| Crystal | Space group | System | Functional | Remark | V/N [A^3/atom] | expt. |
|---|---|---|---|---|---|---|
| Ti9Nb | P-6m2 | -1.5% uniaxial strain along [0001] | r2SCAN | - | 17.3 | - |
| Al₅YN₆ | P2/m | - | PBEsol | - | 9.4 | - |
| Cr2AgTe4 | Fd-3m | -1% biaxial strain in the (001) plane | PBEsol | - | 25.4 | unstrained Cr2AgTe4 (Fd-3m): volume 26.25 Å³/atom (diffraction) |
| ZnMg₅O₆ | P31m | - | PBE | - | 12.2 | - |
| IrCr₂C₂ | Immm | - | PBE | - | 10.1 | - |
| WHfO₅ | Pmn2₁ | - | PET-OMAD-S (machine-learned potential) | - | 14.1 | - |
| TiSn3S8 | R-3m | - | PBEsol | - | 22.2 | - |
| Ga₅CoY | P4/mmm | - | LDA | - | 16.2 | - |
| Al₄MoTi | Amm2 | - | LDA | - | 14.8 | - |
| TiKO₃ | P4mm | - | PBEsol | - | 14.7 | - |
| SnCsI₂Br perovskite | P4/mmm | - | MACE-MPA-0 (machine-learned potential) | - | 46.7 | - |
| Sn₂Ag₃Ni₃ | Pm | (001) plane strained biaxially by +3% | PBEsol | - | 15.8 | - |
| Al₂NiAg | R3m | - | PBE | - | 15.1 | - |
| high-temperature tetragonal niobyl phosphate | - | (001) plane strained biaxially by -3% | PBE | - | 12.4 | unstrained NbPO5 (P4/n): volume 11.97 Å³/atom (298 K, diffraction) |
| CrSb₂ (chromium diantimonide) | Fdd2 | - | SevenNet-0 (machine-learned potential) | - | 22.8 | CrSb2 (Pnnm): volume 22.59 Å³/atom (diffraction) |
| ordered NiGe₀.₅Si₀.₅ | Pmm2 | -1.5% axial strain in the [100] direction | MACE-MPA-0 (machine-learned potential) | - | 12.3 | - |
| NbZrCN | P4/mmm | (001) plane strained biaxially by +0.5% | PET-OMat-S (machine-learned potential) | - | 12.0 | - |
| Cd8Se3Te5 | Pm | Pm order with 33% unlike pairs | bond-order (force field) | - | 31.5 | - |
| Zn₂CdO₃ | P3m1 | - | PET-OMat-S+D3(BJ) (machine-learned potential) | - | 13.5 | - |
| ordered Sn₀.₈₇₅Ge₀.₁₂₅O | Cm | - | rev-vdW-DF2 | - | 17.6 | - |
| Al₇Cu₃Co₄ | P3m1 | +0.8% axial strain in the [112̄0] direction | EAM (force field) | doubtful: it relaxed to a cell whose proportions differ from the given one's by over 8% | 14.0 | - |
| Zn₂HgS₂Se | Imm2 | - | PBEsol | - | 22.1 | - |
| LiOH (anhydrous lithium hydroxide) | P4/nmm | (001) plane strained biaxially by +2% | rev-vdW-DF2 | doubtful: two programs disagree under rev-vdW-DF2 | 9.1 | unstrained LiOH (P4/nmm): volume 9.08 Å³/atom (diffraction) |
| In₆PAs₃Sb₂ | P3m1 | (0001) plane strained biaxially by -1.2% | PBE | - | 24.8 | - |
| MgIr2Ge | Fm-3m | - | PBEsol | - | 14.1 | - |
| Pd₃PtSiGe₃ | Pm | - | PBE | - | 16.3 | - |
| ordered Hf₀.₂₅Ti₀.₇₅Si | Pm | - | PBE | - | 15.5 | - |
| zinc-blende aluminium antimonide | - | -1.6% axial strain in the [110] direction | PBE | - | 29.8 | unstrained AlSb (F-43m): volume 28.86 Å³/atom (diffraction) |
| In2NAs | R3m | -3% biaxial strain in the (0001) plane | LDA | - | 20.3 | - |
| InAl | R-3m | - | r2SCAN | - | 21.3 | - |
| CdY₂P₂Br₂ | R3m | (0001) plane strained biaxially by +0.75% | r2SCAN | - | 29.7 | - |
| Fe₂Ca₃Ge₄O₁₄ | P321 | - | PBE+U | - | 12.7 | - |